Simulation summary

## cubic CsPbCl3 (space group Pm-3m), on the r2SCAN+rVV10 structure
DD-RSH-CAM with spin-orbit coupling results
calculated direct band gap: 2.30 eV

## hexagonal InGaO3 (space group P63/mmc, no. 194)
r2SCAN0 results
calculated direct band gap: 4.84 eV
measured: InGaO3 (β-Ga2O3 type, C2/m): band gap = 3.3 eV (approximate)

## tetragonal K3NaSn3Se8 (space group P4/nbm, no. 125)
B3LYP results
calculated direct band gap: 2.65 eV

## Ba6SbB3S12 (space group P21/c), on the r2SCAN+rVV10 structure
PBE0 results
calculated direct band gap: 4.09 eV

## β-KBiSe2, on the r2SCAN+rVV10 structure
QSGW results
calculated direct band gap: 2.58 eV
measured: KBiSe2 (alloy, Fm-3m): band gap = 0.84 eV (diffuse reflectance)

## Pr2Te4O11 (space group C2/c), on the r2SCAN structure
mBJ results
remark: 4f levels left out
calculated direct band gap: 4.54 eV

## BaSnS2 (space group P21/c), on the r2SCAN+rVV10 structure
G0W0 from PBE results
calculated direct band gap: 2.76 eV
measured: band gap = 2.4 eV (monoclinic)

## hexagonal CsMnBr3 (space group P63/mmc, no. 194)
r2SCAN0 results
calculated direct band gap: 5.99 eV